FeGaSn (Pmmm) | DFT-PBEsol (remark: not the ground state; doubtful) | density ρ 8.109 g cm⁻³ | mean NN distance 2.517 Å | a 2.853 Å | length of lattice vector b 4.062 Å | length of lattice vector c 4.316 Å | average distance from the Sn site to its 10 nearest neighbors 2.791 Å
SnZrMg2N4 (P2/m, #10) | DFT-PBEsol | hole effective mass (harmonic mean over directions) 0.730 m_e
InCdLiSe3 (Cm, #8), +2% biaxial strain in the (010) plane | DFT-PBEsol (remark: doubtful) | hole effective mass (harmonic mean over directions) 0.371 m_e
dysprosium disilicate (Dy2Si2O7) (C2/m, #12) | HSE12 | net spin moment 0.9 μB/atom
LiHTe (Pmc21, #26) | DFT-PBEsol | hole effective mass (harmonic mean over directions) 0.570 m_e
Mo8V (I4/mmm, #139) | r2SCAN+SOC | volume 15 Å³ per atom
VSiGe (P3112, #151) | WC (remark: doubtful: it includes the strain energy of another functional's geometry) | E_form -0.4 eV per atom
iron digermanide (FeGe2) (P4/mmm, #123), spins alternating (001) planes | WC | max. atomic spin moment ms 0.137 Bohr magnetons; vs measured: FeGe2 (tetragonal Al2Cu type, I4/mcm): ordered moment = 1.2 μB (for Fe)
Y3Pt2AuIn3 (P-62m) | DFT (LDA) | electronic density of states near the Fermi level (within about 0.2 eV) 0.534 states/eV per atom
FeCr3 (P63/mmc, #194) | DFT-PBEsol | volume 11 Å³ per atom
Zn4Cd2SSe5 (Cm, #8) | Stillinger-Weber (force field) (remark: without LO-TO splitting) | highest Γ-point phonon frequency 417 cm^-1
Bi3Pd8Sr4Sb (Fmm2, #42), -1.5% biaxial strain in the (010) plane | DFT-r2SCAN | volume 24 Å³ per atom
AlIrCo (F-43m, #216), spins 120° spiral | DFT (LDA) | electronic density of states near the Fermi level (within about 0.4 eV) 1.215 states/eV per atom | max. atomic spin moment ms 1.425 Bohr magnetons | energy relative to the state initialized with parallel spins 140.9 meV per Co atom
indium(III) fluoride (InF3) (R-3c, #167), -2% biaxial strain in the (0001) plane | DFT-r2SCAN (remark: doubtful: the pseudopotential, basis or grid may have caused an error) | elastic strain energy 1.832 meV/atom | mean in-plane stress (negative in compression) -0.518 GPa
InFe4Ti (F-43m, #216), +2.4% biaxial strain in the (111) plane | OFR2 (remark: doubtful) | computed band-gap energy 0.0 eV
ZrFe2Si2 (I4/mmm, #139) | AM05 (remark: doubtful: it includes the strain energy of another functional's geometry) | E_form -0.8 eV per atom
Pb2MgSbBi (Cmc21), on the lattice of Ca2MgSbBi | DFT-PBEsol | bulk modulus K 39 GPa
Sc4Bi2PSe (P4/mmm) | PET-OMat-S (machine-learned potential) | volume 24 Å³ per atom
Al4CoPt2 (P4/mmm, #123) | DFT-r2SCAN | E_form -0.9 eV per atom
MnZnNa2Cl6 (R3, #146) | DFT-r2SCAN | net spin moment 0.5 μB/atom
ZrSc2As3 (I4/mmm, #139), on the lattice of Sc2TiAs3 | SCAN+rVV10 | electronic density of states near the Fermi level (within about 0.2 eV) 0.261 states/eV per atom
AuPd2Ta (I4/mmm, #139) | EAM (force field) (remark: doubtful: it relaxed to a cell whose proportions differ from the given one's by over 8%; without LO-TO splitting) | highest Γ-point phonon frequency 173 cm^-1
NbLiSe3 (R-3, #148) | DFT (LDA) | computed lowest direct bandgap 0.619 eV
AlGaSe2 (I4/mcm, #140), +1.5% biaxial strain in the (001) plane | rSCAN | volume 24 Å³ per atom